{"formula": "RuO2", "sg": "P42/mnm", "xc": "WC", "average volume per atom [A^3/atom]": 10.4, "experiment": "volume = 10.45 Å³/atom (diffraction)"}